Computed values

Crystal & Symmetry & Case & measured & Method & Result \\
\hline
Ti3WC4 & #166 & - & - & r2SCAN & resistivity times mean free path along worst axis 16.2 ×10⁻¹⁶ Ω m² \\
Ti2Ga & #194 & - & formation enthalpy = -117 kJ/mol (powder, 298 K, direct synthesis calorimetry) & r2SCAN & energy of formation -0.46 eV per atom \\
Fe2Co & #123 & - & - & r2SCAN & energy of formation -0.17 eV per atom \\
PtAg3 & R-3m & - & - & r2SCAN & permittivity at 633 nm (ε1) -13; permittivity at 633 nm (ε2) 9.0 \\
Ba2CuIn4Ga3 & P-4m2 & - & - & r2SCAN & reflectance (450 nm) 60 %; reflectance (550 nm) 58 %; reflectance (633 nm) 61 %; reflectance (650 nm) 61 % \\
BaLaAgS3 & #62 & - & - & HSE06 & theoretical least direct gap 2.39 eV; theoretical band gap with spin-orbit coupling 2.39 eV \\
DyPdSn & #62 & - & - & r2SCAN & reflectance (450 nm) 38 %; reflectance (550 nm) 43 %; reflectance (633 nm) 49 %; reflectance (650 nm) 50 % \\
Y3Ag3TiSe8 & #166 & - & - & r²SCAN+rVV10 & mean Bader charge (Ag) 0.45 e; mean Bader charge (Y) 1.94 e; mean Bader charge (Ti) 1.79 e; mean Bader charge (Se) -1.12 e \\
MgNbRh2 & #139 & - & - & r2SCAN & resistivity times mean free path along worst axis 55.7 ×10⁻¹⁶ Ω m² \\
K2Cr2UTe6 & #12 & - & - & r²SCAN+rVV10 & hole mass (along b) 0.48 m_e; hole mass (along a) 3.8 m_e \\
BaPb3Br4F4 & #99 & - & - & r²SCAN shifted to the HSE06 gap + spin-orbit coupling & onset of direct absorption at 1 per μm 3.99 eV; theoretical onset above band gap 0.46 eV; onset of direct absorption at 10 per μm 4.15 eV; direct absorption at 589 nm 0.00 per μm; efficiency of an ideal solar cell 0.5 μm thick by direct absorption 0.3 % \\
Zr4GaGe & #97 & - & - & r2SCAN & mean Bader basin volume (Zr) 19.1 Å³; mean Bader basin volume (Ga) 21.6 Å³; mean Bader basin volume (Ge) 23.3 Å³ \\
SrMnCl4 & #141 & - & - & r²SCAN+U+rVV10 & nearest neighbours (Mn–Cl) 2.35 Å; nearest neighbours (Sr–Cl) 2.92 Å \\
La2NiAl10 & I4/mmm & - & - & r2SCAN & resistivity times mean free path along worst axis 49.3 ×10⁻¹⁶ Ω m² \\
LaCoRuGe2 & #119 & - & - & r2SCAN & resistivity times mean free path along worst axis 23.2 ×10⁻¹⁶ Ω m² \\
Ag2HgGeS4 & #121 & - & - & r2SCAN & bulk modulus 61 GPa \\
Na2Sc2MoO6 & C2/m & - & - & r²SCAN+U & mean electron mass 3.60 electron masses \\
NbAlB4 & #191 & - & - & r2SCAN & energy of formation -0.41 eV per atom \\
K5NpS6 & #12 & - & - & r²SCAN+rVV10 shifted to the HSE06 gap & refractive index at long wavelengths 2.19; electronic permittivity 4.81; refractive index at 589 nm 2.63; birefringence at long wavelengths 0.018; birefringence at 589 nm 0.022; onset of direct absorption at 1 per μm 1.96 eV \\
NpOs2Si2 & I4/mmm & - & - & r2SCAN & unscreened plasma energy of free electrons 3.79 eV; lowest plasmon 18.29 eV; sunlight absorbed by an opaque piece 49 %; daylight through a 10 nm film 32 %; mean interband ε2 from 800 to 2500 nm 29 \\
TaRhSi & #62 & - & - & r2SCAN & elastic constant (C11) 397 GPa; elastic constant (C12) 201 GPa; elastic constant (C13) 155 GPa; elastic constant (C22) 367 GPa; elastic constant (C23) 189 GPa; elastic constant (C33) 449 GPa \\
SrMg3GeN4 & #8 & - & - & r2SCAN & energy of formation -0.83 eV per atom \\
Sc2SnAs & Cmcm & - & - & r2SCAN & mean Bader basin volume (Sc) 12.1 Å³; mean Bader basin volume (Sn) 32.2 Å³; mean Bader basin volume (As) 32.8 Å³ \\
Rb2Se2S & #36 & - & - & r²SCAN+rVV10 & energy of formation -0.94 eV per atom \\
ScMgPt2Ga4 & Amm2 & - & - & r2SCAN & energy of formation -0.78 eV per atom \\
Na2LiVF6 & P21/c & - & - & r²SCAN+U & nearest neighbours (V–F) 1.94 Å; nearest neighbours (Li–F) 2.02 Å; nearest neighbours (Na–F) 2.27 Å \\
RuIrZnGe & #216 & - & - & r2SCAN & bulk modulus 240 GPa \\
thorium monosulfide (ThS) & #225 & - & - & r2SCAN & reflectance (450 nm) 38 %; reflectance (550 nm) 74 %; reflectance (633 nm) 80 %; reflectance (650 nm) 81 % \\
C12H9ClN4Pt & C2/c & - & - & r²SCAN+rVV10 & volume 10.6 Å³ per atom \\
RbBa2Ni2F11 & #139 & - & - & r²SCAN+U & theoretical least direct gap 1.52 eV \\
Ba2Ir4Sn5 & #63 & - & - & r2SCAN & volume 24.4 Å³ per atom \\
Ca3PtAl3Sn2 & #189 & 119Sn Mössbauer effect & - & r2SCAN & isomer shift against CaSnO3 or SnO2 (Sn) 1.91 mm/s; quadrupole splitting (Sn) 1.89 mm/s; field gradient Vzz (Sn) -22.8 ×10²¹ V/m²; field gradient's asymmetry (Sn) 0.00 \\